Simulation summary

Compound & Symmetry & System & Functional & Remark & Result & measured \\
\hline
In6PSb4As & C2 & - & HSE06 & - & calculated electronic band gap 0.35 eV & - \\
Zr$_2$AgGa & P4/mmm & - & AM05 & - & DOS within ~0.2 eV of E$_F$ 0.818 states/eV per atom; average Fermi velocity 3.864 10⁵ m/s & - \\
Nb$_3$WO$_6$ & R3 & - & r2SCAN & - & atomic volume 11.3 Å3/atom & - \\
ScPdZnSn & F$\bar{4}$3m & - & HSE06 & - & atomic volume 17.9 Å3/atom & - \\
SrMgAgSn$_2$ & I$\bar{4}$m2 & +3% uniaxial strain along [001] & r²SCAN+D3(BJ)+SOC & - & atomic volume 26.3 Å3/atom & - \\
c-BAs & - & +1.6% uniaxial strain along [110] & LDA & - & atomic volume 13.5 Å3/atom & unstrained BAs (F-43m): volume = 13.63 Å³/atom (diffraction) \\
chalcopyrite AgAlTe$_2$ & - & at 2 GPa & HSE06 & - & atomic volume 29.6 Å3/atom & AgAlTe2 (I-42d) at ambient pressure: volume = 29.31 Å³/atom (diffraction) \\
SrAgO$_2$ & P4/mmm & +1.6% uniaxial strain along [001] & LDA & - & lowest ω$_{opt}$(Γ) (< 0 if imaginary) 84.97 cm^-1 & - \\
SrNi$_2$P$_2$ & I4/mmm & - & LDA & doubtful: it relaxed to a cell whose proportions differ from the given one's by over 8% & E$_{form}$ -0.90 eV atom⁻¹ & - \\
zinc blende BeSe & F$\bar{4}$3m & - & LDA & - & direction-averaged optical dielectric constant 6.115; n$_{avg}$ (long-wavelength limit, mean over directions) 2.473; n$_e$ − n$_o$ 0.000 & electronic permittivity = 6.1 \\
Na$_3$NbSe$_4$ & I$\bar{4}$3m & - & HSE06 & - & electron band mass 0.93 m_0 & - \\
Pb$_2$TiSiO$_6$ & P4/mmm & - & MACE-MPA-0 (machine-learned potential) & - & E$_{form}$ -2.19 eV atom⁻¹ & - \\
Ti8LiPtCu2 & C2/m & - & r2SCAN & - & mean separation ⟨d⟩ between lithium and its 12 closest neighbors 2.797 Å; mean separation ⟨d⟩ between platinum and its 12 closest neighbors 2.807 Å & - \\
Hf$_2$WSn$_3$ & R$\bar{3}$m & - & PET-OMAD-S (machine-learned potential) & without LO-TO splitting & highest optical phonon frequency at Γ 297 cm^-1 & - \\
PtPdGeSi & Pmn2$_1$ & - & r2SCAN & - & atomic volume 15.6 Å3/atom & - \\
NaAlI$_4$ & I$\bar{4}$ & - & PBEsol & - & polycrystalline shear modulus in the Voigt-Reuss-Hill approximation 0.81 GPa; Young's modulus (Voigt–Reuss–Hill average) 2.29 GPa; elastic stiffness c11 5.43 GPa; elastic stiffness c12 3.48 GPa; elastic stiffness c13 4.80 GPa & - \\